Calculated properties

PBE+U+D3(BJ) predicts that AgCu$_3$OS [R3m, rhombohedral] has a theoretical minimum direct band gap of 0.979 eV.

SevenNet-0 (machine-learned potential) predicts that HfMo$_3$N$_4$ [P$\bar{3}$m1, trigonal] (-4.5% biaxial (0001) strain at constant perpendicular cell length) has a ΔE vs. the undeformed cell of 107.8 meV/atom and an average in-plane stress (σ$_{xx}$ + σ$_{yy}$)/2 (tensile > 0) of -44.30 GPa.

PET-OMAD-S (machine-learned potential) gives Ge$_{11}$Sn [Cm, monoclinic] a V/N of 23.8 Å³ per atom.

LAK predicts that HfTa2C3 [P21/m] has a density of states within about 0.4 eV of the Fermi energy of 0.251 states/eV per atom.

PET-MAD-S 1.6+D3(BJ) (machine-learned potential) predicts that wurtzite GaSb [P63mc] has an isotropic shear modulus μ (Hill approximation) of 31.51 GPa, a polycrystalline Young's modulus (Hill) of 78.54 GPa, a stiffness matrix element C11 of 96.40 GPa, a stiffness matrix element C12 of 34.83 GPa, a stiffness matrix element C13 of 21.60 GPa and a stiffness matrix element C33 of 116.0 GPa. As measured, GaSb (F-43m) has a shear modulus of 34.2 GPa (isotropic average of measured elastic constants). As measured, GaSb (sphalerite, F-43m) has a Young's modulus of 76 GPa.

PBE predicts that VNb$_2$N$_3$ [P$\bar{6}$m2, hexagonal] has an enthalpy of formation of -1.31 eV per atom.

PBEsol predicts that Ta2Nb2As4SbP3 [Cm] (-1% biaxial strain in the (010) plane) has a lattice parameter a of 9.175 angstrom, a b-axis length of 3.371 angstrom, a lattice parameter c of 13.52 angstrom, a D$_{calc}$ of 8.509 g/cm3, a nearest-neighbor distance averaged over all atoms of 2.552 angstrom and a minimum distance from Sb to its nearest neighbors of 2.495 angstrom.

SevenNet-l3i5 (machine-learned potential) gives CuZnO$_2$ [P3m1, trigonal] an enthalpy of formation of -0.87 eV per atom.

HSE06 predicts that stannic oxide [P4$_2$/mnm, tetragonal] (lattice fixed to that of RuO$_2$) has a theoretical VBM–CBM gap of 4.43 eV. As measured, unstrained SnO2 (rutile, P42/mnm) has a band gap of 3.5 eV.

PBEsol gives magnesium metatitanate [P4mm, tetragonal] an enthalpy of formation of -2.83 eV per atom. Measurements on MgTiO3 (R-3) find a formation enthalpy of -3.26 eV/atom (298 K, Kubaschewski's thermochemical tables).

r2SCAN predicts that HfTaGeO$_6$ [Imm2, orthorhombic] (external pressure of 15 GPa) has a theoretical VBM–CBM gap of 0.00 eV.

r2SCAN gives CsMn$_2$F$_7$ [Cmmm, orthorhombic] a net spin moment of 0.00 Bohr magnetons per atom.